DFT results

At the r²SCAN level, IrAsP (P21/c) shows an atomic volume of 16.4 Å³ per atom.

At the r²SCAN level, LiScSi2O6 pyroxene (C2/c) shows an atomic volume of 11.0 Å³ per atom. Experimentally, it has a volume of 11.01 Å³/atom (diffraction).

According to r²SCAN, CsBi2F7 (R-3m) has an atomic volume of 18.5 Å³ per atom.

According to r²SCAN+rVV10, LuCuTe2 (P2/m) has an atomic volume of 26.6 Å³ per atom.

According to r²SCAN, Li2MnN2 (I-42d) has an atomic volume of 10.1 Å³ per atom.

According to r²SCAN, orthorhombic cesium lead chloride (Pnma) has an atomic volume of 35.6 Å³ per atom. As measured, CsPbCl3 (Pm-3m) has a volume of 35.22 Å³/atom (diffraction).

According to r²SCAN, Li12LaMg16 (I-43m) has an atomic volume of 22.3 Å³ per atom.

According to PBE, Be2BO2N (P3m1) has an atomic volume of 6.6 Å³ per atom.

According to r²SCAN, double perovskite La2FeCrO6 (P21/c) has an atomic volume of 11.9 Å³ per atom.

At the r²SCAN+U level, ruthenium vanadium fluoride (RuVF6) (P-1) shows an atomic volume of 12.3 Å³ per atom.

At the PBE level, NaSbF6 (R-3) shows an atomic volume of 18.3 Å³ per atom. Experiment gives NaSbF6 (Fm-3m) a volume of 17.13 Å³/atom (diffraction).

At the r²SCAN+rVV10 level, vanadium oxydibromide (VOBr2) (C2) shows an atomic volume of 21.1 Å³ per atom.

At the HSE06 level, HfTaO3N (Pc) shows an atomic volume of 10.8 Å³ per atom.

According to HSE06, Tl2HgZnF6 (R-3) has an atomic volume of 16.4 Å³ per atom.

At the r²SCAN+rVV10 level, cesium indium tin selenide (CsInSn2Se6) (P1) shows an atomic volume of 31.9 Å³ per atom.

At the r²SCAN+rVV10 level, Nb2AsTe2 (R-3m) shows an atomic volume of 23.6 Å³ per atom.